First-principles data

PBEsol run on Ir6MoTi5 in Pm, (010) plane strained biaxially by +0.75% finished: cell volume per atom = 14.8 A^3/atom
rev-vdW-DF2 run on SiSeCl2 in C2/m finished: cell volume per atom = 23.1 A^3/atom
LDA run on CuNaSe in P4/nmm, uniaxial [110] strain of +2% finished: cell volume per atom = 17.6 A^3/atom [lab value: unstrained CuNaSe (P4/nmm): volume = 19.11 Å³/atom (diffraction)]
PBE run on Sn3AlV12 in Pmmm, at a pressure of 5 GPa finished: calculated energy band gap = 0.00 eV
GW (G0W0 from PBE) run on α-Li3Sb, at a pressure of 4.5 GPa finished: calculated energy band gap = 0.87 eV [lab value: Li3Sb (α, Na3As type, P63/mmc) at ambient pressure: band gap = 1.0 eV (thermal gap, approximate)]
PET-MAD-S 1.6 (machine-learned potential) run on HfSi5C6 in P3m1 (remark: without LO-TO splitting) finished: highest phonon wavenumber at q = 0 (without LO–TO splitting) = 916 cm-1
PBEsol run on GeCSe4 in C2/m finished: softest optical mode frequency at q = 0 (negative if unstable) = -104.6 cm-1
MACE-MPA-0 (machine-learned potential) run on Ru2PdIrSi2 in P-6m2 finished: softest optical mode frequency at q = 0 (negative if unstable) = -128.4 cm-1
r2SCAN run on Cr3Si-type PtNb3, (001) plane strained biaxially by +1% finished: electronic density of states near the Fermi level (within about 0.2 eV) = 1.212 states/eV per atom, elastic strain energy = 4.446 meV/atom, direction-averaged in-plane stress σip (positive for tension) = 4.350 GPa
PBE run on V5B4C2 in Cmmm finished: cell volume per atom = 8.5 A^3/atom
PBEsol run on Mg3CdS2Se2 in P3m1 finished: hole effective mass (harmonic mean over directions) = 0.545 mₑ
PBEsol run on B1 ZrN (remark: doubtful) finished: electronic density of states near the Fermi level (within about 0.2 eV) = 0.317 states/eV per atom